Computed values

## Li (space group #229)
RPBE results
remark: not checked against measurements
electron-phonon mass enhancement parameter λ: 0.417
transport e-ph coupling strength λtr: 0.480
logarithmic average phonon frequency ω_log: 16.2 meV
measured: Li (phase not stated): electron–phonon coupling constant = 0.4 (recommended thermodynamic lambda)

## CaCu5-type Cu5Sr
DFT-r2SCAN results
remark: not checked against measurements
electron-phonon mass enhancement parameter λ: 0.308
a-axis transport EPC constant: 0.283
λtr along the c axis: 0.336
logarithmic average phonon frequency ω_log: 13.5 meV

## PdSc (space group #221)
DFT-PBEsol results
remark: not checked against measurements
electron-phonon mass enhancement parameter λ: 0.402
transport e-ph coupling strength λtr: 0.490
logarithmic average phonon frequency ω_log: 10.8 meV

## CrB-type SiY
DFT-r2SCAN results
remark: not checked against measurements
electron-phonon mass enhancement parameter λ: 0.267
a-axis transport EPC constant: 0.288
transport electron-phonon coupling constant λtr along b: 0.278
λtr along the c axis: 0.336
logarithmic average phonon frequency ω_log: 22.4 meV

## delta-Al3Pd2 (space group #164)
DFT-r2SCAN results
remark: not checked against measurements
electron-phonon mass enhancement parameter λ: 0.196
a-axis transport EPC constant: 0.205
λtr along the c axis: 0.184
logarithmic average phonon frequency ω_log: 21.7 meV

## NTa2 (space group #164)
DFT-r2SCAN results
remark: not checked against measurements
electron-phonon mass enhancement parameter λ: 0.615
a-axis transport EPC constant: 0.705
λtr along the c axis: 0.660
logarithmic average phonon frequency ω_log: 19.4 meV

## BNi4Y (space group #191)
RPBE results
remark: not checked against measurements
electron-phonon mass enhancement parameter λ: 0.187
a-axis transport EPC constant: 0.182
λtr along the c axis: 0.185
logarithmic average phonon frequency ω_log: 18.5 meV

## L12 Pt3Ag (space group Pm-3m)
DFT-PBEsol results
remark: not checked against measurements
electron-phonon mass enhancement parameter λ: 0.352
transport e-ph coupling strength λtr: 0.326
logarithmic average phonon frequency ω_log: 11.9 meV

## AuGaLi2 (space group #216)
DFT-PBEsol results
remark: not checked against measurements
electron-phonon mass enhancement parameter λ: 0.444
transport e-ph coupling strength λtr: 0.441
logarithmic average phonon frequency ω_log: 12.7 meV

## anti-post-perovskite NPV3
DFT-r2SCAN results
remark: not checked against measurements
electron-phonon mass enhancement parameter λ: 0.775
a-axis transport EPC constant: 0.904
transport electron-phonon coupling constant λtr along b: 0.746
λtr along the c axis: 0.762
logarithmic average phonon frequency ω_log: 23.3 meV
measured: electron–phonon coupling constant = 0.55 (polycrystal, by McMillan's formula, McMillan formula from Tc and Debye temperature)

## half-Heusler MgPdSb (space group F-43m)
r2SCAN + SOC results
remark: not checked against measurements
electron-phonon mass enhancement parameter λ: 0.362
transport e-ph coupling strength λtr: 0.357
logarithmic average phonon frequency ω_log: 13.3 meV

## fluorite-type AuIn2
DFT-PBEsol results
remark: not checked against measurements
electron-phonon mass enhancement parameter λ: 0.391
transport e-ph coupling strength λtr: 0.356
logarithmic average phonon frequency ω_log: 7.97 meV